First-principles data

Formula & Space group & System & Theory & Remark & Result & measured \\
\hline
hexagonal Ta$_{2}$CSe & P$\bar{6}$m2 & - & SevenNet-0 (machine-learned potential) & - & bulk modulus K 248 GPa & - \\
orthorhombic CrMnAs$_{2}$ (010) & Pmc2$_{1}$ & 6.1 Å thick film & DFT (LDA) & - & workfunction 3.40 eV & - \\
monoclinic SnPt$_{3}$SSe$_{7}$ & Pm & neutral Pt vacancy (next to 2 S and 4 Se), vs. pure elements, 24 atoms/cell & PET-OMat-S (machine-learned potential) & doubtful: it includes the strain energy of another functional's geometry & defect formation energy 2.83 eV & - \\
cubic ordered Ba$_{0.75}$Sr$_{0.25}$F$_{2}$ & Pm$\bar{3}$m & - & PET-MAD-S 1.6+D3(BJ) (machine-learned potential) & - & G$_{Hill}$ 30.44 GPa; Hill-averaged Young's modulus 78.95 GPa; highest zone-center phonon frequency of the computed cell 331.8 cm-1; enthalpy of mixing ΔH$_{mix}$ from the Fm$\bar{3}$m end members BaF$_{2}$ and SrF$_{2}$ 12.01 meV atom⁻¹; Voigt-Reuss-Hill Poisson ratio ν$_{VRH}$ 0.297; longitudinal wave speed c$_{L}$ in a polycrystal 4.670 km/s & - \\
chalcopyrite AgInS2 & I-42d & - & DFT (PBEsol) & - & formation energy from the elements -0.43 eV/atom & - \\
tetragonal Cd$_{2}$MgSe$_{3}$ (100) & I$\bar{4}$m2 & 4.3 Å thick film & HSE06@PBE & - & calculated band gap 2.99 eV & - \\
monoclinic BiSc$_{2}$SbSe$_{2}$Te$_{4}$ & Pm & - & DFT (PBE) & - & formation energy from the elements -0.74 eV/atom & - \\
AlGaSbBi & I212121 & - & PET-OMat-S+D3(BJ) (machine-learned potential) & - & atomic volume 30.6 Å^3/atom & - \\
SrAg2 & Imma & (110) surface, 8.0 Å film & DFT (r2SCAN) & - & D(E) averaged from about 0.2 eV below to about 0.2 eV above E$_{F}$ 0.469 states/eV per atom & - \\
rhombohedral ordered LiScTe$_{1.5}$Se$_{0.5}$ & R3m & - & revPBE & - & atomic volume 33.3 Å^3/atom & - \\
tetragonal TiRhCoAl & P4mm & - & DFT (PBEsol) & without LO-TO splitting & ω$_{max}$(Γ) 400 cm-1 & - \\
trigonal HgSnNP & P3m1 & neutral Sn self-interstitial, 36-site supercell & optB88-vdW & - & calculated energy gap between occupied and unoccupied states 0.000 eV & - \\
MgZnTe2 & R3m & In substituting for Zn, 1 in 7 & DFT (PBEsol) & doubtful: the moment doesn't fit the electron count, so bands are partly filled on this k-mesh & net spin magnetic moment per cell 0.774 μ_B; maximum site-projected spin moment 0.161 μ_B & - \\
SnMgTiTe$_{4}$ & - & sheet & DFT (PBE) & - & a-axis lattice constant 4.108 Å; distance between the outermost atomic planes 11.10 Å & - \\
orthorhombic ordered Hf$_{0.5}$Ti$_{0.5}$Si$_{2}$ (010) & Amm2 & 5.4 Å thick film & PET-MAD-S 1.6 (machine-learned potential) & - & surface energy σ 2.19 J/m^2 & - \\
antiferrodistortive SrTiO$_{3}$ (100) & - & 11.1 Å thick film & r2SCAN+D3(BJ)-ATM & - & E$_{vac}$ − E$_{VBM}$ 6.54 eV & SrTiO3 (cubic perovskite, Pm-3m): ionisation energy 7.5 eV ((001) face, photoelectron spectroscopy) \\
HgSiCSe & R3m & - & PBE+D3(BJ) & - & calculated band gap 0.00 eV & - \\
rutile-type IrO$_{2}$ & - & neutral Ir vacancy, 24-site supercell & DFT (PBE) & - & D(E) averaged from about 0.4 eV below to about 0.4 eV above E$_{F}$ 0.571 states/eV per atom & - \\
rhombohedral TiZrCN & R3m & C-site Ge (next to 3 Ti and 3 Zr), substituted fraction x = 1/8 & DFT (r2SCAN) & - & ΔE$_{sub}$ 3.66 eV & - \\
trigonal TiPtS$_{4}$ & P$\bar{3}$m1 & - & SCAN & - & D(E) averaged from about 0.4 eV below to about 0.4 eV above E$_{F}$ 0.180 states/eV per atom & - \\
orthorhombic TiCoNi$_{2}$Si$_{2}$ & Pmc2$_{1}$ & neutral Co vacancy, vs. pure elements, 24 atoms/cell & DFT (LDA) & - & defect formation energy 1.68 eV & - \\
trigonal HfSSe & P$\bar{3}$m1 & sheet, 3L & PBE0@PBE & - & E$_{vac}$ − E$_{VBM}$ 6.51 eV & - \\
trigonal SrAs$_{2}$O$_{6}$ (11$\bar{2}$0) & P$\bar{3}$1m & 9.8 Å thick film & DFT (PBE) & doubtful: it includes the strain energy of another functional's geometry & surface energy σ 0.74 J/m^2 & - \\
cubic CrN (110) & - & 4.3 Å thick film & WC & not the ground state & magnetization M 1.05 μB per atom & - \\
tetragonal NaLiAsPN$_{4}$ (100) & I$\bar{4}$ & 12.4 Å thick film & revPBE & - & E$_{vac}$ − E$_{VBM}$ 4.20 eV & - \\
tetragonal NiCoAl$_{4}$ & I422 & - & DFT (PBE) & - & atomic volume 14.1 Å^3/atom & - \\
zinc-blende InP (110) & - & 16.9 Å thick film & HSE06@PBE & - & E$_{vac}$ − E$_{VBM}$ 5.56 eV & ionisation energy 5.68 eV (single crystal, (110) face, photoelectric threshold) \\
monoclinic ordered In$_{0.5}$Al$_{0.5}$As$_{0.25}$Sb$_{0.75}$ & Pm & neutral Al vacancy (site 1 of 4), vs. pure elements, 32 atoms/cell & r2SCAN+rVV10+SOC & doubtful: it includes the strain energy of another functional's geometry & defect formation energy 2.59 eV & - \\
6H-SiC & P63mc & As substituting for C (site 1 of 3), 1 in 24 & SevenNet-l3i5 (machine-learned potential) & - & ΔE$_{sub}$ 2.44 eV & - \\
trigonal VSeTe & P$\bar{3}$m1 & sheet, 3L & PBE+D3(BJ) & - & average distance from each atom to its closest neighbor 2.552 Å; distance between the outermost atomic planes 16.30 Å; mean interlayer d-spacing 6.476 Å & - \\
LiOH & - & neutral H vacancy in a sheet, 24-site supercell & DFT (r2SCAN) & doubtful & E$_{vac}$ − E$_{VBM}$ 5.72 eV & - \\
Cs2LiGaCl6 & R-3m & - & DFT (PBEsol) & - & directional harmonic mean hole mass ⟨1/m$_{h}$*⟩⁻¹ 1.573 m_e & - \\